- KCdCO3F [P-6m2]: BLYP average volume per atom 15 Å3/atom; vs experiment: volume = 14.44 Å³/atom (293 K, diffraction)
- Sc₂ZnSb₄ (scandium zinc antimonide) [P4̄m2], +1.6% (001) biaxial strain: DFT-PBEsol average volume per atom 24 Å3/atom
- Hf3Sn2Se7Te3 [P3m1]: rev-vdW-DF2 average volume per atom 27 Å3/atom
- Al₂TeSe [P3̄m1]: r2SCAN+D3(BJ) average volume per atom 28 Å3/atom
- Mn₃FeRu₁₂ intermetallic [Im3̄m]: DFT-PBEsol average volume per atom 13 Å3/atom
- SbGaSeTe₂ [R3m]: r2SCAN+D3(BJ) average volume per atom 28 Å3/atom
- Ag₂Si₃ (silver silicide) [P3̄m1]: PET-OMAD-S (machine-learned potential) average volume per atom 18 Å3/atom
- Li₂CaAg₂As₂ (lithium calcium silver arsenide) [R3̄m], uniaxial strain ε = -0.75% along [0001]: DFT-r2SCAN average volume per atom 19 Å3/atom